Simulation summary

* AlBIn6N2P6 [Imm2]: PET-OMAD-S (machine-learned potential) volume 20.1 Å³/atom
* ordered In0.4Ga0.4Al0.2As [R3m]: SevenNet-0 (machine-learned potential) volume 26.1 Å³/atom
* Fe4Mn3 [R-3m]: PET-OMat-S (machine-learned potential) volume 11.2 Å³/atom
* BaCaO6PbW [I-4]: r2SCAN volume 14.5 Å³/atom
* chalcopyrite CaGeN2: PBEsol volume 13.0 Å³/atom
* ordered ZnSi0.5Ge0.5N2 [Pc]: PET-OMat-S (machine-learned potential) volume 11.1 Å³/atom
* ordered Mg0.8Zn0.1Cd0.1O [C2/m]: PBE volume 10.1 Å³/atom
* Ge2PbSi [Cm]: PET-OMAD-S (machine-learned potential) volume 25.9 Å³/atom
* AlCu [Pmmn]: EAM (force field) volume 13.1 Å³/atom; vs observed: AlCu (C2/m): volume 14.03 Å³/atom (diffraction)
* ordered Si0.375Ge0.625 [P-43m]: GFN1-xTB (tight binding) volume 23.4 Å³/atom
* GeN2OSi [P21]: r2SCAN+D3(BJ)-ATM volume 12.7 Å³/atom
* ordered SnPtS2Te1.75Se0.25 [P3m1]: PBE+D3(BJ) volume 22.7 Å³/atom
* IMgScSe2 [I-4m2]: MACE-MPA-0 (machine-learned potential) volume 30.3 Å³/atom
* MgO [Fm-3m]: PBE+D3 volume 9.4 Å³/atom; vs observed: volume 9.34 Å³/atom (300 K, diffraction)
* diamond-cubic germanium [Fd-3m]: r2SCAN volume 22.9 Å³/atom; vs observed: volume 22.63 Å³/atom (298 K, diffraction)
* ordered Cd0.5Zn0.5Sn0.5Ge0.5O3 [R3]: SevenNet-0 (machine-learned potential) volume 12.7 Å³/atom